[DFT-HSE06] CrWMn2O8 (Amm2), 1:1 superlattice: maximum site-projected spin moment = 4.485 Bohr magnetons
[WC] K2RuI6 (Fm-3m): maximum site-projected spin moment = 1.112 Bohr magnetons
[DFT-HSE06] Li2MnBr2Cl2 (Cmmm), 1:1 superlattice: maximum site-projected spin moment = 4.597 Bohr magnetons
[MVS] LaCmBr6 (P-6): maximum site-projected spin moment = 6.585 Bohr magnetons
[LDA+U+SOC] LaPrS2Cl2 (P4mm), 1 + 1 superlattice: maximum site-projected spin moment = 1.842 Bohr magnetons, highest atom-resolved orbital moment m_L in absolute value = 3.165 Bohr magnetons
[DFT-HSE06] AmI3 (P63/m): maximum site-projected spin moment = 6.014 Bohr magnetons
[optB88-vdW] MnWO4 (P2/c) (remark: not the ground state): maximum site-projected spin moment = 4.484 Bohr magnetons; vs experimental value: ordered moment = 4.42 μB (for Mn)
[WC] Zr2Ti2Mn3Rh (P4mm), 2:2 superlattice (remark: doubtful: the result may owe much to the strain of another method's geometry): maximum site-projected spin moment = 2.782 Bohr magnetons
[r2SCAN+rVV10] SrFeO2 (Cmcm): maximum site-projected spin moment = 3.471 Bohr magnetons; vs experimental value: SrFeO2 (P4/mmm): ordered moment = 3.6 μB (for Fe, at 10 K, by neutron diffraction, on a powder)
[WC] EuFCl (P4/nmm): maximum site-projected spin moment = 6.809 Bohr magnetons
[AM05] ScTiGa (P4/nmm) (remark: doubtful: the run may have ended in a false, metastable or unconverged electronic or spin state): maximum site-projected spin moment = 0.000 Bohr magnetons
[HISS] CrSCl, two-dimensional structure, bilayer, 180° twist, Cl on top of Cl: maximum site-projected spin moment = 3.024 Bohr magnetons
[DFT-r2SCAN] CaCe3Se4 (Cmmm): maximum site-projected spin moment = 0.912 Bohr magnetons
[DFT-PBEsol] Am2O2BrCl (P21/m), 2:2 superlattice: maximum site-projected spin moment = 6.015 Bohr magnetons
[AM05+U] USTe (P4/nmm): maximum site-projected spin moment = 2.197 Bohr magnetons
[MS2] Mn2CoAl (F-43m): maximum site-projected spin moment = 3.399 Bohr magnetons
[SOGGA] Cs2MnCdBr6 (P-6m2), 2:2 superlattice (remark: not the ground state): maximum site-projected spin moment = 4.369 Bohr magnetons
[DFT-HSE06] Cu2AlFeS4 (I-4): maximum site-projected spin moment = 3.814 Bohr magnetons
[DFT-HSE06] YLuCr2O8 (I-4m2), 1 + 1 superlattice: maximum site-projected spin moment = 0.999 Bohr magnetons
[optB86b-vdW+SOC] VSnO4 (P-421m), 2:2 superlattice: maximum site-projected spin moment = 0.990 Bohr magnetons, highest atom-resolved orbital moment m_L in absolute value = 0.026 Bohr magnetons
[LC-ωPBE] RbGdSeS (P2/m): maximum site-projected spin moment = 6.992 Bohr magnetons
[DFT-HSE06] SrCaVO3 (P2/m), 1 + 1 superlattice (remark: not the ground state): maximum site-projected spin moment = 2.477 Bohr magnetons
[DFT-r2SCAN] EuLiTeF (P4/nmm): maximum site-projected spin moment = 6.849 Bohr magnetons
[DFT-PBEsol] Ti4CrWAl2Ga2 (Pm), 4:4 superlattice (remark: doubtful: differences from other cells or methods may come from unequal k-meshes, smearings or other settings): maximum site-projected spin moment = 2.707 Bohr magnetons